[our DFT code (LDA)] NbC/10 ML AlN/GaN under −2.4% strain with In in channel plane 3 (remark: planes in order from the GaN): sheet density = 15.2 10¹²/cm², mean barrier height = 2.31 eV, least buckling of a nitride plane = 0.59 Å, depth of the electron gas = 5.65 Å, subband splitting = 1.20 eV
[r2SCAN+rVV10] K2PtF6 in P42/m: volume = 17.0 Å³ per atom; vs experimental value: K2PtF6 (P-3m1): volume 14.81 Å³/atom (diffraction)
[our DFT code (PBEsol)] HfO2: monoclinic HfO2 with 1 F, 3 O and 1 Si added, and 1 Hf removed, in charge state −1, structure 44ef56: energy from the start = -2.07 eV
[r2SCAN+rVV10] La2InBr in R-3m: volume = 32.3 Å³ per atom
[DFT (PBE)] intermetallic CsLi2Pt3 in P6/mmm, (11-20) facet: work function = 3.45 eV
[r2SCAN+rVV10] hafnium telluride (Hf3Te2) in I4/mmm: volume = 24.8 Å³ per atom
[r2SCAN+rVV10] Ag5Ga5Te6S4 in P2: volume = 26.2 Å³ per atom
[VASP (PBEsol)] H in Cu–2 ppm Ca at 150 °C: migration barrier = 0.410 eV, trap's binding energy = 0.172 eV, log10 of the apparent D in m²/s = -11.21, log10 of the permeability in mol/(m s Pa^½) = -14.80
[DFT (r2SCAN)] BaPtHg in P4/nmm: density = 10.65 g/cm³, cohesive energy = 3.36 eV/atom, states at Fermi level = 0.162 per eV per atom
[DFT (r2SCAN)] rubidium mercury oxide (Rb2HgO2) in I4/mmm: density = 5.50 g/cm³, energy above competing phases = -248 meV/atom, cohesive energy = 2.68 eV/atom
[VASP (PBE)] Cu-on-Cu(100) growth (substrate temperature 380 K, deposition rate 1.5 ML/s): terrace barrier = 0.547 eV, log10 of the islands per cm² = 12.71, seed left bare at 1 ML = 27.8 %, atoms swapped into the seed = 0.0 %
[r2SCAN+D4] titanium(III) oxychloride (TiOCl) in Pmmn: density = 3.21 g/cm³; vs experimental value: density 3.14 g/cm³ (orthorhombic)
[DFT (PBEsol)] knock-on displacement of Tl in GaAs at a strain of +2%: pair's relaxation volume = 0.576 Å³
[r2SCAN+rVV10] lanthanum palladium antimonide (LaPdSb) in P63mc: density = 8.09 g/cm³, energy above competing phases = -104 meV/atom, cohesive energy = 5.09 eV/atom, states at Fermi level = 0.13 per eV per atom
[DFT (r2SCAN)] samarium fluoride (SmF3) in Pnma: density = 6.74 g/cm³, energy above competing phases = -1066 meV/atom; vs experimental value: density 6.64 g/cm³ (YF3 type, after shock compression)
[DFT (r2SCAN)] AuCu3-type YPd3: formation energy = -0.88 eV per atom; vs experimental value: formation enthalpy -316 kJ/mol (give or take 0.067, by direct synthesis calorimetry)